First-principles data

PET-OMAD-S (machine-learned potential) run on monoclinic In₅Al₃P₇As (Cm, monoclinic), +1.5% equibiaxial strain in (001) finished: average volume per atom = 24.0 Å³/atom
r2SCAN run on monoclinic ordered Cd₀.₅Zn₀.₅O (Cm, monoclinic), P1-type order, 54% pairs of dissimilar atoms finished: crystallographic density Dx = 6.215 g/cm^3, nearest-neighbor distance averaged over all atoms = 2.038 Å, a = 11.00 Å, b-axis lattice constant = 6.835 Å, c-axis lattice parameter = 8.100 Å, β (conventional cell) = 132.6 degrees
PET-MAD-S 1.6 (machine-learned potential) run on Na2Hf3Cl8 (R3m) finished: enthalpy of formation = -1.74 eV/atom
rev-vdW-DF2 run on tetragonal PbTiO3 (P4mm) finished: a = 3.901 Å, c-axis lattice parameter = 4.206 Å, crystallographic density Dx = 7.861 g/cm^3, nearest-neighbor distance averaged over all atoms = 2.013 Å [observed: a = 3.896 Å (perovskite cell, c/a 1.063), density = 7.82 g/cm³ (macedonite, tetragonal, natural mineral)]
PBE+D3(BJ) run on trigonal Ag₂Pb₃ (P3̄m1, trigonal) finished: incompressibility = 53 GPa
PBEsol run on monoclinic YSc₄GaN₆ (Cm, monoclinic) finished: enthalpy of formation = -1.66 eV/atom
PBE run on orthorhombic PbSrHfSnO₆ (Pmmm, orthorhombic) finished: average volume per atom = 14.1 Å³/atom
r2SCAN run on Ti2CSn MAX phase (P63/mmc) finished: wavenumber of the lowest-lying optical phonon at the Brillouin zone centre (negative if imaginary) = 70.54 cm⁻¹
PBE run on monoclinic SnWO₅ (Pm, monoclinic) finished: a = 3.824 Å, b-axis lattice constant = 3.794 Å, c-axis lattice parameter = 6.827 Å, crystallographic density Dx = 6.485 g/cm^3, nearest-neighbor distance averaged over all atoms = 1.900 Å, β (conventional cell) = 98.51 degrees
LDA run on rhombohedral SbScSeTe₂ (R3m, rhombohedral) finished: average volume per atom = 27.4 Å³/atom
PBE run on cubic Cr₃Si (Pm3̄n, cubic) finished: average volume per atom = 11.5 Å³/atom [observed: volume = 11.81 Å³/atom (diffraction)]
r2SCAN run on trigonal LaTiTaO₆ (P312, trigonal) finished: calculated band gap Eg = 3.87 eV